Computed values

With DFT (r2SCAN), we obtain for VWMoRu (space group F-43m) a DOS near E<sub>F</sub> (about ±0.4 eV) of 0.936 states/eV per atom.

Calculations on a Co-for-Ir substitution in Cu3Au-type NbIr<sub>3</sub> (16.7% Co-doped) with DFT (LDA) yield a DOS near E<sub>F</sub> (about ±0.4 eV) of 0.583 states/eV per atom.

With DFT (PBEsol), we obtain for Sc<sub>3</sub>Cu<sub>7</sub>Zn<sub>2</sub> (space group R-3m) a bulk modulus K of 122 GPa.

With hybrid DFT (HSE06), we obtain for a neutral missing Pd atom (9-fold site) in MgZrPd (space group P31m) (supercell of 27 atoms) (remark: doubtful: the average over energy may be far from the value at the Fermi level itself, and can even change the other way) a DOS near E<sub>F</sub> (about ±0.4 eV) of 0.646 states/eV per atom.

Calculations on a Fe-for-Co substitution in UCoO<sub>4</sub> (space group Imma) (1/4 substitution) with hybrid DFT (HSE06) (remark: doubtful: it includes the strain energy of another functional's geometry) yield a ΔE<sub>sub</sub> of -0.06 eV.

Calculations on the neutral H self-interstitial in Fr<sub>2</sub>PdH<sub>6</sub> (space group Fm-3m) (supercell of 36 atoms) with DFT (PBEsol) (remark: doubtful: two programs disagree under PBEsol) yield a largest atomic spin magnetic moment of 0.817 Bohr magnetons.

With DFT (r2SCAN), we obtain for the (010) surface of V<sub>3</sub>B<sub>4</sub> (space group Immm) (6.0 Å thick) a DOS near E<sub>F</sub> (about ±0.2 eV) of 0.355 states/eV per atom, a spin polarisation near the Fermi level of -24.57 % and a largest atomic spin magnetic moment of 1.462 Bohr magnetons.

Calculations on a neutral missing Al atom (site 5 of 5) in Ga<sub>2</sub>Al<sub>5</sub>P<sub>4</sub>As<sub>3</sub> (space group P1) (28-atom supercell, referenced to the pure elements) with PBEsol+D3(BJ) (remark: doubtful: it includes the strain energy of another functional's geometry) yield an E<sub>f</sub> of 5.02 eV.

With N12, we obtain for an As-for-Si substitution (site 5 of 8) in Ge<sub>3</sub>Si<sub>8</sub>C (space group P3m1) (1/32 substitution) (remark: doubtful: it includes the strain energy of another functional's geometry) a ΔE<sub>sub</sub> of 0.04 eV.

Calculations on a neutral F vacancy in AgNiSO4F (space group P-1) (32-atom cell) with DFT (PBEsol) (remark: doubtful: two programs disagree under PBEsol) yield a total spin magnetic moment of the cell of 0.203 Bohr magnetons.

With PET-OMat-S+D3(BJ) (machine-learned potential), we obtain for KGdTe<sub>4</sub> (space group P4/nbm) an average volume per atom of 33.2 A^3/atom. Experimentally, it has a volume of 33.85 Å³/atom (diffraction).

Calculations on a (100) film of TaGa<sub>2</sub>Al (~11 Å thick ({110} of the parent tetragonal lattice), outermost Al replaced by Sn) with DFT (r2SCAN) yield a workfunction of 4.60 eV.

Calculations on Mg2GaAlIn2O8 (space group No. 8) with hybrid DFT (HSE06) yield a theoretical E<sub>g</sub> of 3.55 eV.

Calculations on Ti<sub>5</sub>In<sub>11</sub> (space group P4mm) with OFR2 yield a DOS near E<sub>F</sub> (about ±0.4 eV) of 0.547 states/eV per atom.

With HSE12s, we obtain for a (001) film of Mg<sub>2</sub>Pd<sub>4</sub>Sn<sub>3</sub> (approximately 9 Å in thickness, {0001}-oriented with respect to the parent hexagonal axes) a workfunction of 4.76 eV.

With hybrid DFT (HSE06), we obtain for the (110) surface of ScZrZn<sub>2</sub> (space group P4/mmm) (6.9 Å thick) a theoretical E<sub>g</sub> of 0.00 eV.